First-principles data

Calculations on anhydrite (calcium sulfate) (-1.5% biaxial strain in the (010) plane) with LDA yield a volume of 11.9 Å³ per atom. Experiment gives unstrained CaSO4 (Cmcm) a volume of 12.73 Å³/atom (diffraction).
Calculations on tetragonal ordered NiGe$_{0.5}$Si$_{0.5}$ [P4/mmm, no. 123] with PBE yield a density of states within about 0.2 eV of the Fermi level of 0.560 states/eV per atom and a mean Fermi velocity of 5.120 10⁵ m/s.
With HSE06, we obtain for rhombohedral ScCdInO$_4$ [R3m, no. 160] (at 2.5 GPa) a calculated smallest direct gap of 2.772 eV.
Calculations on tetragonal RuCoIrSi$_6$ [I4mm, no. 107] with PET-OMat-S (machine-learned potential) yield a lowest optical phonon at the zone centre (negative if imaginary) of 97.13 cm⁻¹.